First-principles data

| formula | space group | system | experimental value | functional | remark | result |
|---|---|---|---|---|---|---|
| Li2CP2 | I4/mmm, No. 139 | - | - | DFT (PBEsol) | doubtful | conduction-band effective mass 0.30 m₀ |
| fluorite-type NiSi2 | - | at p = 8 GPa | - | PET-OMAD-S (machine-learned potential) | - | lowest q = 0 optical phonon frequency ν_opt (minus sign if imaginary) 345.1 cm^-1 |
| tetragonal CsHF2 | - | - | formation enthalpy = -923.8 kJ/mol (single crystal, 298 K) | r2SCAN meta-GGA | - | E_form -2.42 eV per atom |
| WMoSi | F-43m | on the lattice of WRuSi | - | DFT (PBEsol) | - | DOS near EF (about ±0.2 eV) 0.712 states/eV per atom; average Fermi velocity 5.239 10⁵ m/s |
| AlBNP | P3m1, No. 156 | uniaxially strained by +1% along [11-20], zero transverse strain | - | HSE06@PBE | - | calculated VBM–CBM gap 2.09 eV |
| cubic Li2S | - | - | volume = 15.62 Å³/atom (diffraction) | PET-OMat-S (machine-learned potential) | - | volume per atom 15.4 A^3/atom |
| wurtzite AlN | P63mc, No. 186 | -2% biaxial strain parallel to (0001) | - | LAK | - | harmonic average of the effective mass of holes over crystal directions 0.948 m₀; strain energy 14.34 meV/atom; mean biaxial stress (tension positive) -10.88 GPa |
| griceite (LiF) | - | - | Poisson's ratio = 0.225, longitudinal speed of sound = 7.323 km/s (isotropic speed), transverse speed of sound = 4.31 km/s, Debye temperature = 722 K (single crystal) | DFT-LDA | - | Poisson's ratio from the Hill-averaged bulk and shear moduli 0.211; vL (polycrystal) 7.689 km/s; polycrystalline transverse sound velocity 4.653 km/s; θD from the mean sound velocity 783.0 K |
| AuCu3-type LuPt3 | - | - | - | DFT (PBEsol) | - | lowest q = 0 optical phonon frequency ν_opt (minus sign if imaginary) 122.5 cm^-1; λep 0.269; electron mean free path (EMFP) at 300 K 10.41 nm |
| zinc-blende GaAs | - | at p = 0.5 GPa | GaAs (F-43m) at ambient pressure: volume = 22.59 Å³/atom (diffraction) | DFT (PBEsol) | - | volume per atom 22.5 A^3/atom |
| HfTaCu2 | P-6m2, No. 187 | lattice parameters set to TiTaCu2 values | - | WC | - | DOS near EF (about ±0.2 eV) 0.690 states/eV per atom; average Fermi velocity 3.389 10⁵ m/s |
| Ta3Ni | Pm-3m, No. 221 | lattice parameters set to Mo3Ni values | - | DFT (PBE) | - | DOS near EF (about ±0.2 eV) 1.088 states/eV per atom; average Fermi velocity 3.953 10⁵ m/s; maximum spin magnetic moment on a single atom 0.000 μB |
| zinc-blende AlP | F-43m, No. 216 | - | smallest direct gap = 3.58 eV (zincblende, 300 K) | GW (G₀W₀@PBE) | - | calculated minimum direct band gap 4.187 eV |
| Nb2C | P-3m1, No. 164 | - | - | DFT (PBEsol) | - | DOS near EF (about ±0.2 eV) 0.479 states/eV per atom; average Fermi velocity 3.000 10⁵ m/s; intraband plasma frequency ωp (isotropic average) 3.188 eV; intraband plasma frequency ωp (E ∥ ab) 3.160 eV; intraband plasma frequency ωp (E ∥ c) 3.244 eV; mean ρ0 × λ over crystal directions 19.48 10⁻¹⁶ Ω m² |
| LuHgSn | F-43m, No. 216 | - | - | PET-OMAD-S (machine-learned potential) | without LO-TO splitting | highest optical phonon frequency at Γ 124 cm^-1 |
| rock-salt SrS | - | at p = 6 GPa | SrS (Fm-3m) at ambient pressure: volume = 27.27 Å³/atom (diffraction) | r2SCAN meta-GGA | - | volume per atom 25.2 A^3/atom |